DFT-PBEsol predicts that CaF<sub>2</sub> (calcium fluoride) (space group Fm-3m) (remark: without LO-TO splitting) has a maximum zone-center phonon frequency (no LO-TO splitting) of 320 cm^-1. In experiments on it, the highest zone-centre phonon is 323 cm⁻¹ (fluorite, single crystal, 300 K, Raman spectroscopy). EAM (force field) gives TaW<sub>2</sub>Mo intermetallic (space group Pmmm) (remark: without LO-TO splitting) a maximum zone-center phonon frequency (no LO-TO splitting) of 241 cm^-1. PBE+D3 gives zinc-blende BP (space group F-43m) (at 5 GPa) a hole eff. mass (directional harmonic avg.) of 0.286 m₀. HSEsol predicts that TaSbS<sub>2</sub> (space group P-6m2) has a theoretical VBM–CBM gap of 0.00 eV. GW (G0W0 from PBE) predicts that gallium aluminum arsenide (GaAlAs<sub>2</sub>) (space group P3m1) (at 8 GPa) has a theoretical minimum direct band gap of 2.005 eV. WC predicts that hexagonal rhenium diboride (space group P6<sub>3</sub>/mmc) ([0001] axis strained by +1%, remaining dimensions unchanged) has a DOS within ~0.2 eV of E<sub>F</sub> of 0.219 states/eV per atom. SCAN gives 3R-silver indium oxide (at 16 GPa) an average volume per atom of 13.2 Å3/atom. In experiments on AgInO2 (R-3m) at ambient pressure, the volume is 14.63 Å³/atom (diffraction). DFT-PBEsol gives wurtzite magnesium selenide (space group P6<sub>3</sub>mc) a density ρ of 3.278 g/cm³, a mean distance to the closest neighbouring atom of 2.569 Å, a lattice parameter a of 4.221 Å, a c of 6.783 Å and a ⟨d<sub>NN</sub>⟩ (Se site, 4-fold coordination) of 2.571 Å. Experimentally, it has a = 4.145, c = 6.723 Å (hexagonal). Experimentally, MgSe (phase not stated) has a density of 4.21 g/cm³.